DFT results

[DFT-r2SCAN] tetragonal TiVCN in P4/mmm, (110) slab, 6.2-Å-thick slab: average nearest-neighbor distance = 2.031 Å, distance between the top and bottom atomic planes of the slab = 4.333 Å, minimum interatomic distance = 1.934 Å
[rSCAN] ordered PtTe1.25S0.75, 2D sheet (remark: doubtful): electron affinity (EA) = 4.3 eV
[HSEsol] ZrSiC2 in P3m1, V substituting for Zr (site 3 of 3), 16.7% V: total spin moment ms of the cell = 1 Bohr magnetons, largest on-site spin moment = 0.938 Bohr magnetons
[rev-vdW-DF2] orthorhombic ordered MoS1.5Te0.5 in Pmn2_1, neutral Mo monovacancy (next to 3 S and 3 Te), 24-atom supercell: mean outward relaxation of the nearest neighbours around the defect = -0.091 Å, largest displacement of a host atom = 0.366 Å
[DFT-r2SCAN] trigonal MnFeNi in P3m1, (11-20) slab, 6.1-Å-thick slab (remark: doubtful: it includes the strain energy of another functional's geometry): surface energy = 3.1 J/m²
[PBE+D3(BJ)] trigonal ZrTiS2Se2 in P-3m1, neutral Se monovacancy, 24 atoms per supercell, pure elements as reference: formation energy E_f = 2.8 eV
[DFT (LDA)] tetragonal NbMo in I4_1/amd, (110) slab, 9.0-Å-thick slab: average nearest-neighbor distance = 2.639 Å, distance between the top and bottom atomic planes of the slab = 6.681 Å, minimum interatomic distance = 2.603 Å
[DFT-PBE] trigonal ordered Ge0.875Sn0.125 in P3m1, neutral Ge monovacancy (site 7 of 7), Ge-rich environment, 32 atoms per supercell (remark: doubtful: it includes the strain energy of another functional's geometry): formation energy E_f = 1.6 eV
[DFT-PBEsol] YRh3B in R-3m, Hf substituting for Y, 1 in 7: substitutional energy = -0.4 eV
[PET-OMat-S (machine-learned potential)] RuNiSi4 in C2/m, (100) surface, 6.2 Å film: surface energy = 1.2 J/m²
[DFT-PBEsol] rhombohedral LiCoOSe in R3m, (11-20) slab, 9.4-Å-thick slab: workfunction = 4.6 eV
[DFT-PBE] DyFe2Ge2 in I4/mmm, (100) surface, 4.0 Å film: workfunction = 4.1 eV
[HSE06+D3(BJ)] monoclinic ScInSi2O7 in C2, neutral Sc self-interstitial, 33-atom supercell: computed largest Eg near the Fermi energy = 2.889 eV, computed E_gap (HOMO-LUMO) = 1.669 eV, total spin moment ms of the cell = 1 Bohr magnetons, largest on-site spin moment = 0.273 Bohr magnetons
[DFT (LDA)] matlockite-type BaFCl in P4/nmm: mean atomic volume = 22 Å³/atom; vs measured: volume = 23.25 Å³/atom (diffraction)
[DFT-PBEsol] monoclinic SnGe2Si9 in Cm: formation energy per atom = 0.1 eV per atom
[DFT-PBE] trigonal Li5Al4 in P-3m1, (10-10) slab, 11.5-Å-thick slab: electronic density of states near the Fermi level (within about 0.2 eV) = 0.287 states/eV per atom
[PBEsol+D3(BJ)] cubic barium chloride, (110) slab, 10.3-Å-thick slab: electron affinity (EA) = 0.6 eV
[DFT-PBEsol] rhombohedral In2Ga2AlAs5 in R3m, (11-20) slab, 8.2-Å-thick slab: computed minimum vertical band gap = 1.173 eV
[DFT (LDA)] In2GaAs2Sb in P3m1, (11-20) surface, 4.4 Å film (remark: doubtful: it includes the strain energy of another functional's geometry): surface energy = 0.5 J/m²
[DFT (LDA)] CoNiSi4 in R-3m, (11-20) surface, 7.5 Å film (remark: doubtful): electronic density of states near the Fermi level (within about 0.2 eV) = 0.407 states/eV per atom
[DFT-PBEsol] rhombohedral ordered Hf0.5Zr0.5C in R-3m, (10-10) slab, 4.7-Å-thick slab: workfunction = 3.9 eV
[HSE06@PBE] HfO2 in Pca21, (100) surface, 10.4 Å film: computed E_gap = 6.0 eV; vs measured: bulk HfO2 (monoclinic, P21/c): band gap = 5.8 eV
[PET-OMat-S (machine-learned potential)] hcp platinum, (11-20) slab, 5.5-Å-thick slab: surface energy = 1.7 J/m²; vs measured: Pt (Fm-3m): mean surface energy = 2.28 J/m² (at the melting point)
[DFT-PBEsol] monoclinic Zr2TiNiSi4 in Pm: bulk elastic modulus = 146 GPa
[LAK] trigonal Pb2SnSe3 in P-3m1: computed largest Eg near the Fermi energy = 0.578 eV, computed E_gap (HOMO-LUMO) = 0.578 eV; vs measured: Pb2SnSe3 (alloy, Fm-3m): band gap = 0.1 eV (film, doped, 2 K, infrared Landau-level magneto-spectroscopy)
[DFT-PBEsol] wurtzite zinc selenide, (10-10) slab, 10.3-Å-thick slab: electron affinity (EA) = 4.0 eV; vs measured: ZnSe (F-43m): electron affinity = 4.09 eV (approximate value)
[DFT (LDA)] triclinic Cs2Zn2B2AsP3O16 in P1: As–neighbour distance averaged over the 4 closest atoms = 1.700 Å
[DFT-PBE] In5P4As in Imm2: arithmetic mean of the Voigt and Reuss shear moduli = 30.14 GPa, Young's modulus (Voigt–Reuss–Hill average) = 77.23 GPa, Hill-averaged Poisson ratio = 0.281, calculated Vickers hardness (empirical relation) = 4.551 GPa, polycrystalline longitudinal sound velocity = 4.554 km/s
[DFT-r2SCAN] monoclinic ScIn2GaAl2N6 in Cm: mean atomic volume = 13 Å³/atom
[DFT-PBE] tetragonal Mn2Co3Ni3 in P-4m2, Cu atom occupying a Ni lattice site (next to 4 Co, 4 Mn and 4 Ni), 8.33% Cu doping: electronic density of states near the Fermi level (within about 0.4 eV) = 1.333 states/eV per atom, degree of spin polarisation around EF = 4.09 %, largest on-site spin moment = 3.005 Bohr magnetons
[DFT-HSE06] rhombohedral GST124 (GeSb2Te4) in R3m, 2D sheet, 2 ML (remark: doubtful: the gap is so narrow that the bands may be crossed or inverted): computed minimum vertical band gap = 0.143 eV
[DFT-PBEsol] wurtzite aluminum phosphide in P6_3mc, neutral Al-on-P antisite defect, 36-atom supercell: mean outward relaxation of the nearest neighbours around the defect = 0.164 Å, largest displacement of a host atom = 0.203 Å